Computed values

Q: What does GGA-PBE give for WMoGe2Si2 [Amm2, orthorhombic]?
A: The volume is 15 A^3/atom.

Q: What does PET-OMat-S (machine-learned potential) give for Sc3InN4 [Cmmm, orthorhombic]?
A: The volume is 12 A^3/atom.

Q: What does revPBE+D3 give for B3 aluminum monophosphide?
A: The volume is 21 A^3/atom.

Task: estimate the GGA-PBEsol result for Al3BP4 [P-43m, cubic].
Answer: volume 18 A^3/atom

Q: What does GGA-PBEsol give for Pd2CdHg3Al2 [Pm]?
A: The volume is 19 A^3/atom.

Task: estimate the r2SCAN+rVV10 result for AlGa2N3 [Fmm2, orthorhombic].
Answer: volume 12 A^3/atom

Task: estimate the PET-MAD-S 1.6 (machine-learned potential) result for Ag5PS4Cl2 [Amm2, orthorhombic].
Answer: volume 22 A^3/atom
Experimentally, Ag5PS4Cl2 (Amm2) has a volume of 21.53 Å³/atom (diffraction).

Q: What does EAM (force field) give for FePtNi2 [P-6m2, hexagonal]?
A: The volume is 12 A^3/atom.

Task: estimate the PET-OMat-S (machine-learned potential) result for AgSb3 [Pm-3m, cubic].
Answer: volume 26 A^3/atom

Q: What does GGA-PBEsol give for GeC3 [P-4m2, tetragonal]?
A: The volume is 9 A^3/atom.

Q: What does Stillinger-Weber (force field) give for Cd2SSe [P3m1]?
A: The volume is 26 A^3/atom.

Q: What does MACE-MPA-0 (machine-learned potential) give for dicesium oxide [Fm-3m, cubic]?
A: The volume is 32 A^3/atom.
As measured, Cs2O (R-3m) has a volume of 33.10 Å³/atom (diffraction).

Task: estimate the WC result for NiCu2 [Immm, orthorhombic].
Answer: volume 11 A^3/atom

Task: estimate the SevenNet-l3i5 (machine-learned potential) result for millerite (nickel sulphide).
Answer: volume 14 A^3/atom
Experimentally, it has a volume of 13.96 Å³/atom (diffraction).

Q: What does PET-OMat-S+D3(BJ) (machine-learned potential) give for orthorhombic CrVO4 [Cmcm]?
A: The volume is 12 A^3/atom.
In experiments on it, the volume is 11.38 Å³/atom (diffraction).

Task: estimate the GGA-PBE result for Li3LaPSb [P3m1].
Answer: volume 21 A^3/atom

Q: What does revPBE give for Sc4AlGaN6 [Cm]?
A: The volume is 13 A^3/atom.

Task: estimate the GGA-PBE result for zinc-blende CdTe [F-43m].
Answer: volume 36 A^3/atom
In the lab, it shows a volume of 34.01 Å³/atom (diffraction).

Q: What does PBE+D3(BJ) give for SbI3Cl5F3 [P1, triclinic]?
A: The volume is 30 A^3/atom.

Task: estimate the GGA-PBE result for WPt [Pmma].
Answer: volume 16 A^3/atom

Task: estimate the RPBE result for Ag2AlF5 [P4/mmm].
Answer: volume 16 A^3/atom

Q: What does DFT-LDA give for rock-salt scandium monoarsenide?
A: The volume is 19 A^3/atom.
As measured, it has a volume of 20.39 Å³/atom (diffraction).

Task: estimate the PET-OMAD-S (machine-learned potential) result for chalcopyrite InGaSb2.
Answer: volume 31 A^3/atom

Task: estimate the PET-OMAD-S (machine-learned potential) result for Sc8AlInN10 [P2/m, monoclinic].
Answer: volume 11 A^3/atom

Task: estimate the r²SCAN result for neighborite (sodium magnesium trifluoride).
Answer: volume 11 A^3/atom
As measured, it has a volume of 11.29 Å³/atom (diffraction).

Task: estimate the SevenNet-0+D3(BJ) (machine-learned potential) result for NaSbSeTe [Pmn21] (remark: doubtful).
Answer: volume 28 A^3/atom

Q: What does PET-OMat-S (machine-learned potential) give for Ga2AlAsSb2 [Imm2, orthorhombic]?
A: The volume is 28 A^3/atom.

Q: What does DFT-LDA give for CdNi2O4 [Fd-3m, cubic]?
A: The volume is 10 A^3/atom.

Q: What does r²SCAN give for La4Ag8MgIn3 [Pm-3m, cubic]?
A: The volume is 23 A^3/atom.

Task: estimate the MACE-MPA-0 (machine-learned potential) result for CoPtNiAl3 [C2/m, monoclinic].
Answer: volume 13 A^3/atom

Q: What does GGA-PBE give for PdAl2 [Fm-3m, cubic]?
A: The volume is 17 A^3/atom.

Task: estimate the GGA-PBE result for SnSi [Pmma].
Answer: volume 28 A^3/atom